First-principles data

K7LiO4 (P-43m) by DFT-PBEsol → formation energy -1.05 eV atom⁻¹
InAl5 (P4/mmm, #123) by DFT-r2SCAN → DOS within ~0.4 eV of EF 0.407 states/eV per atom
ScTeI (Pmmn, #59) by rVV10 (remark: doubtful) → conduction-band effective mass 0.85 m0
Al5GaP5As (P1) by DSH → calculated E_gap 2.39 eV
MgPb4S5 (C2/m, #12), gold substitutional on lead (AuPb) (site 1 of 2), 1 of 12 replaced by DFT-r2SCAN (remark: doubtful) → substitution energy E_sub 2.07 eV
Zr5Ru4Ni (P4/mmm, #123), (110) slab, 4.5-Å-thick slab by DFT (LDA) (remark: doubtful: it includes the strain energy of another functional's geometry) → surface energy σ 2.17 J/m^2
rutile IrO2, gallium substitutional on iridium (GaIr), 1 of 8 replaced by DFT-PBEsol → DOS within ~0.4 eV of EF 0.450 states/eV per atom
Fe5Si (P4/mmm, #123), germanium substitutional on silicon (GeSi), 1 of 4 replaced by DFT-PBEsol → substitution energy E_sub 1.03 eV
RuCo3 (P-3m1, #164), (10-10) slab, 8.9-Å-thick slab by SevenNet-0 (machine-learned potential) → surface energy σ 2.25 J/m^2
KThCuS3 (Cmcm, #63) by HSEsol → calculated widest gap in the density of states around EF 2.885 eV, calculated highest occupied to lowest unoccupied eigenvalue gap 2.885 eV [experiment: optical gap = 2.95 eV (at an unstated temperature, by optical spectroscopy)]
Ca7In3O2 (Cmmm), neutral In vacancy (next to 10 Ca and 2 In), 24-atom cell, from the pure elements by DFT (LDA) (remark: doubtful: it includes the strain energy of another functional's geometry) → E_form 2.59 eV
Ca2W2N5 (C2/m, #12) by r2SCAN+D3(BJ) → cell volume per atom 14.4 Å3/atom
Zr3TiSe2Te6 (P2/m), sheet, 1 layer by r2SCAN+D3(BJ) → cleaving energy 0.35 J/m^2
RbNaZnS2 (C2/c, #15), neutral rubidium vacancy defect (VRb), calculated in a cell of 30 atoms by DFT (LDA) (remark: doubtful) → net spin magnetisation per cell 0.000 Bohr magnetons, max. atomic spin moment ms 0.000 Bohr magnetons
ordered Mo0.75W0.25Rh2 (Cm, #8) by DFT-r2SCAN → DOS within ~0.4 eV of EF 0.735 states/eV per atom, energy of mixing ΔE_mix (reference states: MoRh2 and WRh2, both in space group Cmcm) -0.065 meV atom⁻¹
RuFeTe4 (P2/m, #10), neutral tellurium vacancy defect (VTe) (4-fold site), calculated in a cell of 24 atoms by DFT-HSE06 → calculated widest gap in the density of states around EF 0.626 eV, calculated highest occupied to lowest unoccupied eigenvalue gap 0.626 eV
Zr4SiC2 (Cmcm) by DFT-HSE06 → DOS within ~0.4 eV of EF 0.369 states/eV per atom
Ba2TaAs3 (Cmcm, #63), neutral copper interstitial defect (Cu(i)), calculated in a cell of 24 atoms by r2SCAN+D3(BJ)-ATM → DOS within ~0.4 eV of EF 0.238 states/eV per atom
WRh3Al2 (P4/mmm, #123), (110) slab, 12.1-Å-thick slab by r2SCAN+SOC (remark: doubtful: it includes the strain energy of another functional's geometry) → surface energy σ 2.41 J/m^2
MgPt2Al (I4/mmm, #139) by DFT-r2SCAN → calculated E_gap 0.00 eV
HfCo6As4 (P-6m2), neutral As vacancy (9-fold site), 33-atom cell by DFT-r2SCAN → DOS within ~0.4 eV of EF 0.557 states/eV per atom, spin polarisation in the vicinity of the Fermi level 3.20 %, net spin magnetisation per cell 10.79 Bohr magnetons, max. atomic spin moment ms 1.085 Bohr magnetons
InAl2P2Sb (Cm, #8), selenium substitutional on phosphorus (SeP) (next to 3 Al and 1 In), 1 of 12 replaced by DFT (LDA) → calculated widest gap in the density of states around EF 0.914 eV, calculated highest occupied to lowest unoccupied eigenvalue gap 0.000 eV
K4HgP2 (R-3m), (11-20) surface, 11.2 Å film by PET-OMat-S (machine-learned potential) → surface energy σ 0.25 J/m^2
Y2AuZn (Fm-3m, #225) by DFT-HSE06 → DOS within ~0.2 eV of EF 0.489 states/eV per atom
MnPtS4 (P2/m) by MACE-MPA-0 (machine-learned potential) (remark: doubtful: it includes the strain energy of another functional's geometry) → formation energy -0.42 eV atom⁻¹
MgAuZn2 (I4/mmm, #139) by PET-MAD-S 1.6 (machine-learned potential) (remark: without LO-TO splitting) → highest optical phonon frequency at Γ 263 cm⁻¹
MoWRe2S4Te4 (Cm) by HSE06+D3(BJ) → DOS within ~0.4 eV of EF 0.127 states/eV per atom, energy of mixing ΔE_mix (reference states: MoReS2Te2 and WReS2Te2, both in space group Cm) 1.063 meV atom⁻¹
LiFeSi2O6 pyroxene (C2/c, #15), (110) slab, 12.6-Å-thick slab by DFT-HSE06 (remark: not the ground state) → surface energy σ 0.61 J/m^2
BaPdSi (P213), (001) surface, 13.3 Å film by DFT-PBEsol → surface energy σ 1.03 J/m^2
InAsO4 (Cmcm, #63), lead substitutional on indium (PbIn), 1 of 8 replaced by PBEsol+D3(BJ) (remark: doubtful: it includes the strain energy of another functional's geometry) → substitution energy E_sub 2.29 eV
Heusler MnPd2In, (110) slab, 6.7-Å-thick slab by DFT-PBEsol → workfunction 4.56 eV
Ge (P42/mnm, #136), (100) slab, H-passivated thin film, t = 11.2 Å by DFT (LDA) → ionization potential 5.11 eV